First-principles data

| Formula | Space group | System | Theory | Remark | ω<sub>max</sub>(Γ) [cm⁻¹] | observed |
|---|---|---|---|---|---|---|
| ordered HgI<sub>0.25</sub>Cl<sub>1.75</sub> | Pm | - | PET-OMat-S (machine-learned potential) | doubtful: it relaxed to a cell whose proportions differ from the given one's by over 8%; without LO-TO splitting | 312 | - |
| MnNi<sub>2</sub> | I4/mmm | - | PET-OMat-S (machine-learned potential) | without LO-TO splitting | 261 | - |
| BaPbZr2O6 | Pmm2 | - | MACE-MPA-0 (machine-learned potential) | without LO-TO splitting | 690 | - |
| ordered InSe<sub>0.625</sub>S<sub>0.375</sub> | P3m1 | - | PET-OMat-S+D3(BJ) (machine-learned potential) | without LO-TO splitting | 273 | - |
| IGZO | R3m | +1.2% (0001) biaxial strain | DFT (PBEsol) | without LO-TO splitting | 624 | - |
| Na<sub>2</sub>ZnHfO<sub>4</sub> | C2/m | - | DFT (PBEsol) | without LO-TO splitting | 603 | - |
| ZrNbCN | P4/mmm | - | DFT (PBEsol) | without LO-TO splitting | 594 | - |
| ordered Mg<sub>0.5</sub>Zn<sub>0.5</sub>S | P3m1 | - | DFT (PBE) | without LO-TO splitting | 352 | - |
| ordered Ga<sub>0.5</sub>Al<sub>0.5</sub>Sb | P-4m2 | - | DFT (PBE) | without LO-TO splitting | 313 | - |
| TaWN<sub>2</sub> | Pmm2 | -0.5% (010) biaxial strain | DFT (PBEsol) | without LO-TO splitting | 610 | - |
| Na<sub>6</sub>SbBi | P-6m2 | - | PBE+D3(BJ) | without LO-TO splitting | 212 | - |
| CaCd<sub>2</sub>P<sub>2</sub> | P-3m1 | at a pressure of 3 GPa | DFT (PBEsol) | without LO-TO splitting | 270 | - |
| YFeTe<sub>3</sub> | Pm-3m | - | PET-OMat-S (machine-learned potential) | without LO-TO splitting | 199 | - |
| MoN | P-6m2 | on the lattice of NbN | AM05 | without LO-TO splitting | 447 | - |
| hexagonal-diamond Ge | P63/mmc | - | r2SCAN meta-GGA | without LO-TO splitting | 299 | highest zone-centre phonon = 299 cm⁻¹ (4-layer polytype, powder, Raman) |
| TiWAl6 | C2/m | - | EAM (force field) | doubtful: it relaxed to a cell whose proportions differ from the given one's by over 8%; without LO-TO splitting | 288 | - |
| In2GaP2Sb | Imm2 | - | DFT (PBEsol) | without LO-TO splitting | 345 | - |
| hcp Cu | P63/mmc | +3% biaxial strain in the (11-20) plane | MACE-MPA-0 (machine-learned potential) | without LO-TO splitting | 205 | - |
| ordered AlP<sub>0.5</sub>As<sub>0.5</sub> | R3m | - | DFT-LDA | without LO-TO splitting | 424 | - |
| ZnHgSSe | R3m | cell parameters taken from CdHgSSe | DFT (PBEsol) | without LO-TO splitting | 244 | - |
| CdZnSeTe | P3m1 | - | DFT (PBE) | without LO-TO splitting | 194 | - |
| Cu3Au-type Ag<sub>3</sub>Au | - | - | r2SCAN meta-GGA | without LO-TO splitting | 160 | - |
| PbTe | - | sheet | DFT (PBE) | without LO-TO splitting | 140 | - |
| antifluorite rubidium sulfide | - | -2% (001) biaxial strain | MACE-MPA-0 (machine-learned potential) | without LO-TO splitting | 141 | - |